DFT results

Formula & Space group & System & measured & Method & Remark & Cell volume per atom [Å³ per atom] \\
\hline
NaAgCu$_{2}$Zr$_{2}$S$_{6}$ & C2/m & periodic 2/2 multilayer & - & r²SCAN & - & 19.0 \\
CsLaCdS3 & Cmcm & - & - & r²SCAN & - & 31.5 \\
Sc2GaS & P63/mmc & - & - & r²SCAN & - & 19.4 \\
Ti2AgAu & Pmm2 & 3 + 3 superlattice & - & MACE-MPA-0 (machine-learned potential) & - & 17.1 \\
LaRhIn2 & Cmcm & - & volume = 22.85 Å³/atom (diffraction) & r²SCAN & - & 23.3 \\
AlInSe$_{2}$ & Pmmn & periodic 2/2 multilayer & - & MACE-MPA-0 (machine-learned potential) & - & 24.7 \\
cubic Laves phase lanthanum dialuminide & - & - & - & r²SCAN & - & 22.3 \\
scandium monoselenide & P6$_{3}$/mmc & - & ScSe (Fm-3m): volume = 20.09 Å³/atom (diffraction) & GGA-PBEsol & - & 19.6 \\
CoNiAu2Cu2In2 & P-4m2 & 1 + 1 superlattice & - & MACE-MPA-0 (machine-learned potential) & not the ground state; doubtful: it relaxed to a cell whose proportions differ from the given one's by over 8% & 15.3 \\
IrGe & Pnma & - & volume = 15.37 Å³/atom (diffraction) & r²SCAN & - & 15.6 \\
AuCu$_{2}$S$_{2}$ & I4/mmm & - & - & GGA-PBEsol & - & 16.3 \\
alpha-cristobalite silica & P4$_{1}$2$_{1}$2 & - & volume = 14.27 Å³/atom (296 K, diffraction) & rigid-ion Morse (force field) & - & 13.3 \\
Zn$_{2}$Si & Fm$\bar{3}$m & - & - & HSE & - & 17.1 \\
Ta$_{3}$Nb$_{3}$Te$_{2}$ & R$\bar{3}$ & periodic 2/2 multilayer & - & HSE & - & 18.1 \\
ZrTaSiGe$_{3}$ & Pmm2 & periodic 1/1 multilayer & - & PET-MAD-S 1.6 (machine-learned potential) & - & 16.7 \\
CsTlPdSe$_{2}$ & Imm2 & - & - & MACE-MPA-0+D3(BJ) (machine-learned potential) & - & 29.9 \\
TiNbCoNiCu$_{2}$ & P3m1 & periodic 1/1 multilayer & - & r²SCAN & - & 12.8 \\
ZnHgAs$_{2}$P$_{2}$ & C2 & periodic 1/1 multilayer & - & PET-OMAD-S (machine-learned potential) & - & 21.4 \\
PtMn$_{2}$Ni$_{2}$ & P4/m & periodic 1/1 multilayer & - & GGA-PBEsol & - & 12.4 \\
Zr2PdAuGa2 & P-6m2 & 1 + 1 superlattice & - & LAK & - & 18.6 \\
indium bismuthide & P4/nmm & - & volume = 29.88 Å³/atom (diffraction) & r²SCAN & doubtful: it relaxed to a cell whose proportions differ from the given one's by over 8% & 31.7 \\
nickel germanide & P6/mmm & - & NiGe (Pnma): volume = 13.40 Å³/atom (diffraction) & PET-OMat-S (machine-learned potential) & - & 14.4 \\
MgZnO2 & P3m1 & 2 + 2 superlattice & - & GGA-PBEsol & - & 11.8 \\
AuCuAgS$_{2}$ & P4/mmm & periodic 1/1 multilayer & - & r²SCAN & - & 19.2 \\
TaNb2Ge2 & P4/mbm & - & - & GGA-PBEsol & - & 16.3 \\
Cu$_{3}$Ni$_{3}$Li$_{2}$ & R$\bar{3}$m & periodic 1/1 multilayer & - & r²SCAN & - & 11.0 \\
MoIrCo$_{2}$ & Ama2 & - & - & SevenNet-0 (machine-learned potential) & - & 12.7 \\
germanium disulfide & P4$_{2}$/nmc & - & GeS2 (I-42d): volume = 22.88 Å³/atom (diffraction) & LDA & - & 20.7 \\
Cu3Au-type SnNi$_{3}$ & - & - & volume = 13.03 Å³/atom (diffraction) & GGA-PBEsol & - & 12.4 \\
NdReGe & P4/nmm & - & - & r²SCAN & - & 21.0 \\
Al$_{6}$BiSbTe$_{4}$ & P4/mmm & periodic 1/1 multilayer & - & PET-OMAD-S (machine-learned potential) & - & 24.0 \\
cubic strontium fluoride & Fm$\bar{3}$m & - & volume = 15.54 Å³/atom (diffraction) & r2SCAN+rVV10 & - & 16.0 \\